Computed values

At the DFT-PBEsol level, C15 HfZn₂ (No. 227) shows a theoretical density of 10.87 g/cm3, a ⟨dNN⟩ of 2.704 angstrom, an a of 7.231 angstrom and an avg. NN distance at the Hf site (16 neighbors) of 3.031 angstrom. Experimentally, it has a = 7.32 Å (diffraction).
At the DFT-PBE level, K₂InCoF₆ (No. 225) shows a theoretical density of 3.768 g/cm3 and an a of 8.641 angstrom.